Simulation summary

crystal & symmetry & system & method & result & experiment \\
\hline
Rh2Ta & Immm & - & r²SCAN & DOS near EF (about ±0.2 eV) 1.001 states/eV per atom; average Fermi velocity 3.264 10⁵ m/s & - \\
GaZnCuSe3 & Cc & - & HSE & computed band-gap energy 1.42 eV & - \\
C14H24Ge2 & C2/m & - & HSE06+D3 & computed lowest direct band-gap energy E_dir 5.815 eV; hole effective mass (harmonic mean over directions) 2.804 m0 & - \\
skippenite (Bi2Se2Te) & - & +1.2% axial strain in the [0001] direction & PET-MAD-S 1.6+D3(BJ) (machine-learned potential) & cell volume per atom 30.9 Å3/atom & unstrained Bi2Se2Te (R-3m): volume 29.43 Å³/atom (diffraction) \\